The (010) face of arsenopyrite-type AsFeTe was studied in r²SCAN, where its γ_surf equals 0.8 J/m2.

The (103) face of Cr2LaN6Th2 (space group I4/mmm) was studied in GGA-PBEsol, where its vacuum work function equals 3.2 eV.

Experiment gives BaS3Zr (Pnma) a band gap of 1.85 eV (distorted perovskite, ceramic, optical measurement). perovskite BaS3Zr (space group Pnma) was studied in r²SCAN+rVV10, where its calculated direct band gap equals 1.33 eV.

Within r²SCAN, GeTi5 (space group P2_1/m) (remark: the magnetic order is undecided) is found to have a largest local moment of 0.67 μ_B, a magnetisation μ_0M of 0.00 T and an abs((N_↑ − N_↓)/(N_↑ + N_↓)) at E_F of 0.00 %.

Within r²SCAN, NbO6Sr2V (space group I4_1/amd) is found to have a largest local moment of 1.29 μ_B, a magnetisation μ_0M of 0.00 T and an energy gain of the FM state over the most stable alternative spin configuration of -83 meV per magnetic atom.

Within r²SCAN, Ba2NbO6Rh (space group Fm-3m) is found to have a calculated direct band gap of 1.37 eV.

AlGeMgN3 (space group P2_1) (compare: mixture) was studied in BEEF-vdW, where its BEEF-vdW formation energy equals -0.808 eV per atom, its BEEF-vdW ensemble standard deviation of the formation energy equals 0.234 eV per atom, its ensemble uncertainty of the reaction energy for formation from the competing phases equals 4 meV atom⁻¹ and its fraction of ensemble samples in which its formation from the competing phases is energetically favourable equals 11 %.

The (0001) face of B31C4Tm2 (space group P-3m1) was studied in r²SCAN, where its γ_surf equals 2.3 J/m2.

Within HSE, NbTe8V7 (space group P-3m1) is found to have a calculated band gap E_g of 0.9 eV.

Within r²SCAN, Ca3Sb4Y2 (space group I4/mmm) is found to have a net spin moment of 0.0 Bohr magnetons per atom.

Within r²SCAN+rVV10, HgZn4Se5 (space group C2) is found to have a formation energy per atom of -0.7 eV per atom.

Al2C3Nb5 (space group R-3m) was studied in r²SCAN, where its volume per atom equals 14 Å^3/atom.